MgMoN2 (P63/mmc): theory against experiment

### Lattice constant c
| source | value | notes |
|---|---|---|
| DFT (PBEsol) | 10.51 Å | calculated |
| HSE06 hybrid DFT | 10.49 Å | calculated |
| r2SCAN meta-GGA | 10.52 Å | calculated |
| DFT-LDA | 10.74 Å | calculated |
| lab | 10.472 Å | powder XRD |
| lab | 10.55 Å | 298 K, diffraction |

### Lattice constant a
| source | value | notes |
|---|---|---|
| DFT (PBEsol) | 2.899 Å | calculated |
| r2SCAN meta-GGA | 2.911 Å | calculated |
| HSE06 hybrid DFT | 2.893 Å | calculated |
| DFT-LDA | 2.863 Å | calculated |
| lab | 2.924 Å | powder XRD |

### Volume
| source | value | notes |
|---|---|---|
| rev-vdW-DF2 | 9.664 Å³/atom | calculated |
| OFR2 | 9.602 Å³/atom | calculated |
| SevenNet-0+D3(BJ) (machine-learned potential) | 9.677 Å³/atom | calculated |
| r2SCAN meta-GGA | 9.645 Å³/atom | calculated |
| HSE06 hybrid DFT | 9.5 Å³/atom | calculated |
| r2SCAN-L | 9.684 Å³/atom | calculated |
| MS2 | 9.607 Å³/atom | calculated |
| DFT-LDA | 9.353 Å³/atom | calculated |
| r2SCAN+rVV10 | 9.59 Å³/atom | calculated |
| HSEsol | 9.35 Å³/atom | calculated |
| DFT (PBEsol) | 9.557 Å³/atom | calculated |
| TM | 9.633 Å³/atom | calculated |
| DFT (PBE) | 9.8 Å³/atom | calculated |
| optPBE-vdW | 9.859 Å³/atom | calculated |
| lab | 9.68 Å³/atom | 298 K, diffraction |